Calculated properties

| Formula | Space group | System | Theory | Remark | Phonon contribution to the basal-plane electrical resistivity at 300 K [μΩ cm] | ρc (phonon-limited, 300 K) [μΩ cm] | Electron-phonon interaction constant lambda | Electron mean free path λ (300 K) [nm] | experiment |
|---|---|---|---|---|---|---|---|---|---|
| VWCN | P3m1 | - | DFT (r2SCAN) | doubtful | 25.65 | 24.57 | 0.110 | 17.87 | - |
| TaZr2W3C3 | P3m1 | - | DFT (r2SCAN) | - | 41.20 | 56.02 | 0.624 | 4.743 | - |
| LuScAsTe | R3m | - | DFT (r2SCAN) | - | 32.92 | 167.0 | 0.337 | 5.053 | - |
| hcp titanium | - | - | DFT (PBEsol) | doubtful | 54.82 | 51.90 | 0.678 | 2.453 | resistivity 45.35 μΩ cm (single crystal, in the basal plane, 273 K), resistivity 48 μΩ cm (single crystal, along c, 273 K), electron–phonon coupling constant 0.38 (empirical, from tunnelling, Tc and specific heat) |
| strontium gallium silicide SrGa3Si | I4mm | constrained to the SrAl3Si lattice | DFT (r2SCAN) | - | 16.62 | 79.01 | 0.486 | 8.976 | - |
| LaAl intermetallic | I4/mmm | - | DFT (PBEsol) | - | 99.21 | 73.16 | 0.718 | 2.753 | - |
| Pd5In | P-62m | on the lattice of Ag5In | DFT (r2SCAN) | doubtful | 15.17 | 22.94 | 0.257 | 10.26 | - |
| Zr2HfC2N | P-3m1 | constrained to the Zr2NbC2N lattice | DFT (r2SCAN) | - | 8.980 | 13.36 | 0.296 | 16.06 | - |
| TiHfCAs | P63mc | constrained to the TiNbCAs lattice | DFT (PBEsol) | - | 41.93 | 33.52 | 0.753 | 3.357 | - |
| TaIr2Cu intermetallic | P4/mmm | constrained to the TaCo2Cu lattice | DFT (PBEsol) | - | 5.476 | 7.482 | 0.114 | 44.12 | - |
| yttrium zinc aluminum silicide Y3ZnAl3Si2 | P-62m | - | DFT (r2SCAN) | - | 42.54 | 55.13 | 0.377 | 5.873 | - |
| TaTiSi2C4 | P3m1 | - | DFT (r2SCAN) | doubtful | 140.9 | 396.7 | 0.692 | 1.831 | - |
| V2Ta intermetallic | P-3m1 | - | DFT (PBEsol) | - | 38.53 | 31.32 | 1.416 | 1.545 | - |
| calcium lanthanum aluminum oxide CaLa2AlO | P4/mmm | - | DFT (r2SCAN) | - | 34.59 | 45.70 | 0.308 | 6.988 | - |
| Hf3ZrC4 | P4/mmm | - | DFT (r2SCAN) | - | 15.77 | 14.77 | 0.192 | 22.29 | - |
| Nb2NiAl3 intermetallic | P63/mmc | - | DFT (r2SCAN) | - | 34.48 | 8.914 | 0.134 | 15.56 | - |
| AgCd | P4/mmm | - | DFT (PBEsol) | - | 3.685 | 3.808 | 0.257 | 24.66 | AgCd (Pm-3m): resistivity 6.6 μΩ cm (298 K) |
| lutetium palladium silicide LuPd2Si2 | I4/mmm | - | DFT (r2SCAN) | - | 22.59 | 9.485 | 0.419 | 7.704 | - |
| Cu2ZnAsS4 | I-42m | - | DFT (PBEsol) | doubtful | 125.8 | 273.5 | 0.495 | 2.378 | - |
| 211 MAX phase Zr2AlC | - | - | DFT (r2SCAN) | - | 16.83 | 76.80 | 0.296 | 8.688 | - |
| zirconium nitride Zr2N | P42/mnm | - | DFT (PBEsol) | - | 32.02 | 14.18 | 0.362 | 7.203 | - |
| ZrPd2Sn | P63/mmc | - | DFT (r2SCAN) | - | 34.37 | 121.0 | 0.700 | 4.726 | ZrPd2Sn (I4/mmm): electron–phonon coupling constant 0.49 (by McMillan's formula, inverted McMillan formula from Tc and the Debye temperature) |
| V4B2SnGe | P-6m2 | - | DFT (r2SCAN) | - | 27.97 | 42.55 | 0.333 | 5.065 | - |
| lutetium nickel borocarbide | I4/mmm | - | DFT (PBEsol) | - | 38.51 | 40.40 | 0.908 | 3.237 | resistivity 46.8 μΩ cm (single crystal, in the basal plane, 295 K, in-plane resistivity), resistivity 47 μΩ cm (single crystal, 300 K), electron–phonon coupling constant 1.14 (single crystal, by McMillan's formula, from Tc and the Debye temperature) |
| Ca2AuB | R3m | - | DFT (r2SCAN) | - | 24.17 | 58.72 | 0.417 | 6.811 | - |
| HfZr2Zn3 intermetallic | P4/mmm | - | DFT (PBEsol) | doubtful | 28.84 | 32.48 | 0.091 | 18.14 | - |
| LaAg2Al2 intermetallic | I4/mmm | - | DFT (r2SCAN) | - | 21.07 | 14.96 | 0.428 | 7.248 | - |
| Mg6CdZn | I4/mmm | - | DFT (r2SCAN) | - | 5.380 | 5.394 | 0.342 | 17.67 | - |
| In3NAs2 | P3m1 | +3% strain along [0001], no Poisson relaxation | DFT (PBEsol) | doubtful | 67.64 | 162.7 | 0.167 | 11.05 | - |
| zirconium molybdenum nitride ZrMoN | P31m | - | DFT (r2SCAN) | - | 51.21 | 31.96 | 0.394 | 4.704 | - |
| NbTi2C2N | P3m1 | - | DFT (r2SCAN) | - | 30.83 | 45.56 | 0.764 | 3.421 | - |
| YZnSi | I41md | on the lattice of LaZnSi | DFT (r2SCAN) | - | 43.54 | 44.25 | 0.553 | 4.417 | - |